Calculations on Ba2SrTi3O9 [P4/mmm, No. 123] (-0.5% [001] uniaxial strain) with HSE06 yield a calculated minimum direct band gap of 3.330 eV. Calculations on orthorhombic perovskite barium titanium oxide with GW (G0W0@PBE) yield a calculated minimum direct band gap of 4.082 eV. Experiment gives BaTiO3 (tetragonal, P4mm) a smallest direct gap of 3.05 eV (single crystal, 298 K, from k^2 extrapolation, optical absorption edge). With PBEsol+D3(BJ), we obtain for ZnSnO2 [P4mm, No. 99] a direction-averaged hole mass mh (harmonic mean) of 0.902 mₑ. Calculations on SnPbGeSi [Pmm2, No. 25] with PW91 yield a near-Fermi-level density of states (DOS, window half-width ≈ 0.4 eV) of 0.095 states/eV per atom. Calculations on MnPTe3 [C2, No. 5] with r²SCAN0 yield a calculated band gap of 0.00 eV. Calculations on trigonal tellurium (-1.5% [11-20] uniaxial strain) with PET-OMAD-S (machine-learned potential) yield a minimum optical phonon frequency ω_min at the Γ point (imaginary modes negative) of 66.78 cm-1. With HSE06@PBE, we obtain for YAl3O6 [R3] (+1.6% uniaxial strain along [0001]) a calculated minimum direct band gap of 7.032 eV. With r²SCAN, we obtain for ordered Cd0.25Zn0.75O [Pm, No. 6] (+1.5% equibiaxial strain in (001)) a calculated minimum direct band gap of 0.681 eV. In the lab, Cd0.25Zn0.75O (alloy, P63mc) shows a band gap of 2.46 eV (film, near-band-edge luminescence). With PET-OMat-S (machine-learned potential), we obtain for In2GaNAs2 [Imm2] a B0 of 65 GPa. With GGA-PBEsol, we obtain for WNbO4 [Cmmm, No. 65] a near-Fermi-level density of states (DOS, window half-width ≈ 0.2 eV) of 0.472 states/eV per atom. Calculations on Ga2AlNAs2 [Imm2, No. 44] with GGA-PBE yield a volume of 18.8 Å3/atom. With GGA-PBEsol, we obtain for InGa2Al3As6 [Cm] (-0.5% biaxial strain in the (001) plane) a cell parameter a of 21.02 Å, a unit-cell edge length b of 4.048 Å, a c-axis length of 7.049 Å, a theoretical density of 4.601 g cm⁻³, a mean NN distance of 2.464 Å and a smallest first-neighbour distance of gallium of 2.450 Å. With GGA-PBE, we obtain for Al6PAs3Sb2 [Cm, No. 8] (pressure: 2 GPa) a calculated band gap of 0.77 eV. Calculations on Nb3AsP2 [Cm, No. 8] with r²SCAN yield a smallest first-neighbour distance of phosphorus of 2.517 Å and a largest P–ligand distance in the first coordination shell of 2.566 Å. With PET-OMat-S (machine-learned potential), we obtain for AuIn2Sb2 [C2/c, No. 15] a shear modulus (VRH average) of 17.58 GPa and a Young's modulus (Voigt–Reuss–Hill average) of 47.90 GPa. With CHGNet 0.3.0 (machine-learned potential), we obtain for Ba2MgCrO6 [P4/mmm, No. 123] a shear modulus (VRH average) of 41.20 GPa, a Young's modulus (Voigt–Reuss–Hill average) of 107.5 GPa, an elastic constant C11 of 157.7 GPa, an elastic constant C12 of 65.71 GPa, an elastic constant C13 of 65.80 GPa and an elastic constant C33 of 120.3 GPa.